Computed values

fcc Ir (space group Fm-3m) (-0.8% uniaxial strain along [110]) was studied in DFT (LDA), where its density of states within about 0.2 eV of the Fermi level equals 0.912 states/eV per atom, its mean Fermi velocity equals 7.918 10⁵ m/s, its Drude plasma energy (mean over directions) equals 10.72 eV, its resistivity times mean free path, ρλ (mean over directions) equals 3.674 10⁻¹⁶ Ω m², its energy relative to the unstrained cell equals 1.774 meV/atom and its uniaxial stress, positive in tension equals -5.340 GPa. Measurements on Ir (Fm-3m) find a product of resistivity and mean free path of 3.8 10⁻¹⁶ Ω m² (film, 295 K, by Fuchs' model, Fuchs-Sondheimer fit of resistivity against thickness).